DFT results

With DFT (r2SCAN), we obtain for O6SiSnZn2 [R3, #146] (under biaxial strain of -1.2% in the (0001) plane) a strain perpendicular to the (0001) plane of 0.842 %.
With MACE-MPA-0 (machine-learned potential), we obtain for Hf3TiO8 [I-42m] a cell volume per atom of 11 Å³ per atom.
Calculations on B2 cobalt aluminide with DFT (PBEsol) yield an elastic tensor component C44 of 153.0 GPa, a Poisson's ratio (Hill) of 0.249, a v_L (polycrystal) of 7.480 km/s, an aggregate shear-wave velocity V_S of 4.325 km/s and a θ_D^el of 636.3 K. In the lab, it shows a Debye temperature of 630 K (calorimetric, adiabatic low-temperature calorimetry).
With MS2, we obtain for Ge7Ni7PdSi [Pm, #6] (under biaxial strain of +1.6% in the (001) plane) a density of states N(E) averaged over approximately E_F ± 0.4 eV of 0.320 states/eV per atom.
With rSCAN, we obtain for Pb7S2Se6Sn [Pm, #6] an average electron effective mass of 0.15 m_e.
With MACE-MPA-0 (machine-learned potential), we obtain for Mn2SeTe [R3m, #160] (remark: not the ground state) a cell volume per atom of 29 Å³ per atom.
Calculations on Ti7TaSiC3 [Cm] (+4.5% shear strain between [001] and [010]) with DFT (PBE) yield a density of states N(E) averaged over approximately E_F ± 0.4 eV of 0.713 states/eV per atom, an energy relative to the unstrained structure of 1.481 meV atom⁻¹ and a tangential stress of 0.663 GPa.
Calculations on GeSn7 [P-43m, #215] with GFN1-xTB (tight binding) yield a cell volume per atom of 33 Å³ per atom.
With GFN1-xTB (tight binding), we obtain for titanium dioxide-II (under biaxial strain of -1% in the (010) plane) a cell volume per atom of 9 Å³ per atom. Experimentally, unstrained TiO2 (P42/mnm) has a volume of 10.39 Å³/atom (300 K, diffraction).
Calculations on Cu4OS [P-43m, #215] with PBE+U yield a cell volume per atom of 17 Å³ per atom.
With DFT (PBEsol), we obtain for Cd2ZnSe3 [P3m1] (+1.5% biaxial strain in the (11-20) plane, other dimensions held) a directionally averaged hole effective mass (harmonic mean) of 0.166 m_e, an energy relative to the unstrained structure of 3.938 meV atom⁻¹ and a mean in-plane stress σ_∥ (positive = tensile) of 1.779 GPa.
With DFT (PBE), we obtain for C8Ta5Zr3 [R-3m, #166] (+1.6% strain along the [0001] axis, no transverse cell relaxation) a density of states N(E) averaged over approximately E_F ± 0.4 eV of 0.284 states/eV per atom.
With DFT (r2SCAN), we obtain for MnCl2 [C2/m] a net magnetic moment μ of 0.0 μB per atom.
With hybrid DFT (HSE06), we obtain for chalcopyrite copper aluminum diselenide (under biaxial strain of +1.5% in the (001) plane) a computed bandgap energy of 2.2 eV. In the lab, unstrained CuAlSe2 (I-42d) shows a band gap of 2.67 eV (direct).
Calculations on Bi2Zn3 [Pn-3m, #224] with PET-OMAD-S (machine-learned potential) yield a bulk modulus of 43 GPa.
With PET-OMat-S (machine-learned potential), we obtain for a two-dimensional crystal of Se4SnV a ΔH_f of -0.5 eV/atom.